compound & symmetry & system & experimental value & method & atomic volume [A^3/atom] \\
\hline
RhSn & #194 & - & RhSn (P213): volume = 16.90 Å³/atom (diffraction) & AM05 & 18.6 \\
BiIn3Se2Te4 & Imm2 & - & - & PET-OMAD-S (machine-learned potential) & 28.4 \\
In₆GaAs₇ & #160 & +0.5% (0001) biaxial strain & - & DFT-PBE & 29.0 \\
3R-MoSSe & #160 & - & - & PBE+D3(BJ) & 18.4 \\
Cu₂ZnHfS₄ & #82 & +1% axial strain in the [110] direction & - & DFT-PBEsol & 19.3 \\
MoP & P-6m2 & -1.5% biaxial strain in the (0001) plane & unstrained MoP (P-6m2): volume = 14.35 Å³/atom (diffraction) & PBE+D2 & 14.1 \\
In₂GaAlAs₄ & #25 & - & - & DFT-r2SCAN & 25.5 \\
Lu₂MnS₄ & #227 & +1.5% axial strain in the [110] direction & unstrained Lu2MnS4 (Fd-3m): volume = 23.26 Å³/atom (diffraction) & PET-OMat-S+D3(BJ) (machine-learned potential) & 22.5 \\
2H delafossite AuAlO₂ & - & - & - & DFT-PBE & 11.5 \\
AuYS₂ & #156 & - & - & DFT-PBEsol & 23.4 \\
VNbS₂Se₂ & #187 & pressurized to 1.5 GPa & - & PBE+D3(BJ) & 18.4 \\
Cu2InAlTe4 & I-4 & - & - & PET-OMAD-S (machine-learned potential) & 28.3 \\